Computed values

With DFT-PBE, we obtain for HgMgSeTe (R3m, #160) (remark: without LO-TO splitting) a highest-frequency Γ mode without LO–TO splitting of 232 cm-1. Calculations on B2PSb (R3m) (+2% biaxial strain in the (0001) plane) with DFT-PBEsol yield a lattice strain perpendicular to the (0001) planes of -0.503 %. With DFT (r2SCAN), we obtain for WSi2Ru (Fm-3m, #225) a density of states N(E) averaged over approximately E_F ± 0.2 eV of 0.806 states/eV per atom and a ⟨v_F⟩ of 4.850 10⁵ m/s. Calculations on WNbSi4 (P4/mmm, #123) (on the lattice of VWSi4) with DFT-PBE yield a density of states N(E) averaged over approximately E_F ± 0.2 eV of 0.225 states/eV per atom. With PET-OMAD-S (machine-learned potential), we obtain for In2ScYN4 (R-3m, #166) a Voigt–Reuss–Hill shear modulus of 89.10 GPa, an aggregate Young's modulus Y (VRH) of 228.7 GPa, an elastic constant C11 of 331.1 GPa, an elastic constant C12 of 116.6 GPa, an elastic constant C13 of 95.05 GPa and an elastic constant C33 of 310.1 GPa. With DFT-PBEsol, we obtain for PdNi (I4_1/amd, #141) an atomic volume of 13 Å3/atom. With MACE-MPA-0 (machine-learned potential), we obtain for TaW3 (P4_2/mmc, #131) an atomic volume of 17 Å3/atom. With HSE06@PBE, we obtain for rhombohedral perovskite potassium niobate (at 4 GPa) a calculated band gap of 3.9 eV. With PET-OMAD-S (machine-learned potential), we obtain for rocksalt scandium arsenide (Fm-3m, #225) (+1% biaxial strain in the (001) plane) an E(ε) − E(0) of 2.679 meV atom⁻¹ and a mean in-plane stress (negative in compression) of 2.102 GPa. Calculations on cubic rhenium trioxide (-1.5% uniaxial strain along [110]) with DFT-PBE (remark: doubtful) yield a density of states N(E) averaged over approximately E_F ± 0.2 eV of 0.217 states/eV per atom. Calculations on Ga2AlN3 (I-4m2) with HSE06@PBE yield a calculated min. direct gap of 3.774 eV. Experiment gives Ga2AlN3 (alloy, P63mc) a band gap of 4.09 eV (film, photoluminescence peak). Calculations on WTaSi (Ima2) with DFT-PBEsol yield an electrical resistivity at 300 K of 49 micro-ohm cm. Calculations on pyrite-type ruthenium diselenide with PET-OMAD-S (machine-learned potential) yield an incompressibility of 144 GPa. Calculations on Cr3Si-type Nb3Sb with DFT-PBE (remark: doubtful) yield a density of states N(E) averaged over approximately E_F ± 0.2 eV of 0.486 states/eV per atom. With HSE06@PBE, we obtain for CaCN2 (R-3m) (+1.6% biaxial strain in the (0001) plane, other dimensions held) a calculated band gap of 4.7 eV. Calculations on AlB2-type zirconium diboride (P6/mmm, #191) (+1% biaxial strain in the (10-10) plane, other dimensions held) with optB86b-vdW yield a density of states N(E) averaged over approximately E_F ± 0.2 eV of 0.104 states/eV per atom, an E(ε) − E(0) of 3.756 meV atom⁻¹ and a mean in-plane stress (negative in compression) of 5.958 GPa. With vdW-DF2, we obtain for D022 tantalum trialuminide a density of states N(E) averaged over approximately E_F ± 0.2 eV of 0.146 states/eV per atom. With PET-OMAD-S (machine-learned potential), we obtain for nickel disilicide (NiSi2) (Fm-3m, #225) (at 6 GPa) a lowest optical phonon frequency at Γ (imaginary shown as negative) of 338.3 cm-1. With DFT (r2SCAN), we obtain for body-centered cubic barium (at 1.5 GPa) an atomic volume of 56 Å3/atom. Experimentally, Ba (Im-3m) at ambient pressure has a volume of 62.50 Å³/atom (5 K, diffraction). Calculations on rocksalt magnesium oxide (+4.5% shear strain between [110] and [001]) with DFT-PBEsol yield an incompressibility of 158 GPa. As measured, unstrained MgO (periclase, Fm-3m) has a bulk modulus of 163 GPa. With DFT-PBE, we obtain for cadmium sulfide (CdS) (P6_3/mmc, #194) (remark: doubtful: it includes the strain energy of another functional's geometry) a relative energy vs. the wurtzite polymorph of 175.4 meV atom⁻¹. Calculations on hexagonal close-packed lithium with DFT (r2SCAN) yield a density of states N(E) averaged over approximately E_F ± 0.2 eV of 0.455 states/eV per atom, a ⟨v_F⟩ of 8.451 10⁵ m/s, a Voigt–Reuss–Hill shear modulus of 5.44 GPa, an aggregate Young's modulus Y (VRH) of 14.33 GPa, an elastic constant C11 of 21.96 GPa and an elastic constant C12 of 12.99 GPa. As measured, Li (bcc, Im-3m) has a Young's modulus of 11.7 GPa. As measured, Li (β (bcc, A2), Im-3m) has a shear modulus of 4.2 GPa. Calculations on α-scandium (-1.5% uniaxial strain along [0001]) with DFT (r2SCAN) yield a density of states N(E) averaged over approximately E_F ± 0.2 eV of 1.864 states/eV per atom, a ⟨v_F⟩ of 2.462 10⁵ m/s, an isotropically averaged Drude plasma energy of 3.871 eV, an in-plane Drude plasma frequency of 3.189 eV, a c-axis Drude plasma frequency of 4.962 eV and a bulk resistivity × MFP, directional mean of 9.066 10⁻¹⁶ Ω m². With DFT (LDA), we obtain for cubic boron arsenide (F-43m, #216) (+2.4% biaxial strain in the (110) plane) a calculated band gap of 1.0 eV. Measurements on unstrained BAs (cubic (zinc blende), F-43m) find a band gap of 1.82 eV (single crystal, 300 K, UV-visible absorption). Calculations on zincblende boron nitride (-3% biaxial strain in the (001) plane) with SevenNet-0+D3(BJ) (machine-learned potential) yield a lowest optical phonon frequency at Γ (imaginary shown as negative) of 803.9 cm-1. With DFT (r2SCAN), we obtain for hexagonal close-packed rhenium (+2.4% biaxial strain in the (0001) plane) a density of states N(E) averaged over approximately E_F ± 0.2 eV of 0.883 states/eV per atom, an E(ε) − E(0) of 36.46 meV atom⁻¹ and a mean in-plane stress (negative in compression) of 15.56 GPa. Calculations on CdTi (P4/nmm, #129) (+2% biaxial strain in the (001) plane) with DFT (r2SCAN) yield a calculated band gap of 0.0 eV. With DFT (LDA), we obtain for copper (Cu) (Fm-3m, #225) an atomic volume of 11 Å3/atom. When it is measured, the volume is 11.49 Å³/atom (180 K, diffraction). Calculations on cesium silver antimony chloride double perovskite (at 2 GPa) with DFT-PBE yield a m_h* (harmonic average over directions) of 0.370 m_e. Calculations on O3-NaScO2 (R-3m) (-1% biaxial strain in the (0001) plane) with DFT-PBEsol yield an effective mass of electrons of 1.07 m_e. With DFT (r2SCAN), we obtain for TiIrAl2 (I-4m2) an atomic volume of 15 Å3/atom. Calculations on B1 strontium sulfide (+1.5% biaxial strain in the (001) plane) with DFT-PBEsol yield an incompressibility of 48 GPa. As measured, unstrained SrS (Fm-3m) has a bulk modulus of 58 GPa (powder).